DFT results

Compound; Symmetry; System; Method; Remark; Calculated band-gap energy [eV]; expt.
Li2BiNbO6; R3; -; HSE06@PBE; -; 3.0; -
(010)-oriented SnGeS2 surface; Cm; 7.8 Å thick; GLLB-SC; -; 1.7; -
Bi2O2Se; I4/mmm; (101) surface, 7.5 Å film; HSEsol; -; 2.5; -
Ga6Te2Se3S; -; 2D slab; DFT (LDA); -; 1.5; -
In4Se3S; Cm; -; HSE06@PBE; -; 1.1; -
CoPtGeSi; Pmc2_1; -; DFT-PBE; -; 0.0; -
HfSiC2; R3m; (11-20) surface, 6.6 Å film; DFT-r2SCAN; -; 1.1; -
(110)-oriented MgZnO2 surface; P4/mmm; 4.2 Å thick; HSE06@PBE; -; 2.9; Mg0.5Zn0.5O (alloy): band gap 4.5 eV (film, metastable solid solution)
3R-MoS2; -; 2D slab, thickness of 2 layers; HSE06@PBE; -; 1.8; -
BaSrZr2O6; P4/mmm; -; AM05; -; 3.1; -
BiSbSeTe2; R3m; -; DFT-HSE06; doubtful: the step to a band edge, which was taken from another method's bands, may not hold here; 0.2; -
WMoS2Se2; Cm; 2D slab, thickness of 2 layers; DFT (LDA); -; 1.2; WMoS2Se2 (alloy, P63/mmc): optical gap 1.74 eV (nanostructure, UV-Vis absorbance)
pyrochroite H2MnO2; P-3m1; -; DFT-HSE06; not the ground state; 2.8; -
YTaSe3S3; Pm; -; r2SCAN+D3(BJ); -; 0.0; -
ZnCd3Se4; I-42m; -; HSE06@PBE; -; 1.4; -
(001)-oriented InBi surface; P4/nmm; 14.6 Å thick; PW91; -; 0.0; -
SnPtS4; P2/m; 2D slab, thickness of 2 layers; HSE06@PBE; -; 2.1; -
(100)-oriented FeB-type TiSi surface; Pnma; 9.7 Å thick; DFT (LDA); -; 0.0; bulk TiSi (Pnma): band gap 0 eV (metallic, no gap)
Li2TaNbO6; C2; -; HSE06@PBE; -; 5.7; -
BiTeI; P3m1; 2D slab, thickness of 3 layers; LDA (VWN); -; 0.8; bulk BiTeI (trigonal polar layered, P3m1): band gap 0.36 eV (optical spectroscopy)
TiSi4C5; Cm; -; DFT (LDA); -; 1.1; -
(010)-oriented Ga2AlSbAs2 surface; Imm2; 8.3 Å thick; PBE+D3(BJ); -; 0.8; -
In4AlGaP4As2; Cm; -; r2SCAN+D3(BJ); -; 0.9; -
CoGa; -; (110)-cut slab, thickness ~12 Å, Hf replacing the outermost Ga atoms; DFT-PBE; -; 0.0; -
(110)-oriented rocksalt CsI surface; -; 13.5 Å thick; HSE06@PBE; -; 4.4; bulk CsI (Pm-3m): band gap 6.4 eV (host lattice of activated phosphor)
(311)-oriented fluorite-type SrF2 surface; -; 10.6 Å thick; DFT-PBE; -; 5.4; -
TaTe2; P6_3/mmc; 2D slab, layer count 1; LDA (VWN); -; 0.0; bulk TaTe2 (C2/m): band gap 0 eV (metallic, no gap)
Ba4ZrTiSn2O12; I4/mmm; -; DFT-HSE06; -; 3.4; -
(100)-oriented β-NiAs2 surface; -; 7.1 Å thick; DFT-PBE; -; 0.0; bulk NiAs2 (β, rammelsbergite, marcasite type, Pnnm): band gap 0.05 eV (ceramic, thermal gap, approximate, from data at 400-500 K, resistivity vs temperature)
C; R-3m; 2D slab, layer count 1; revTPSS; -; 0.0; C (graphene, P6/mmm): band gap 0.0 eV (monolayer)
AlGaO3; R3c; -; B3LYP; -; 6.1; AlGaO3 (alloy, R-3c): band gap 6.45 eV (film, XPS energy-loss onset)
W2MoS3Se3; -; 2D slab; DFT-PBE; -; 1.6; -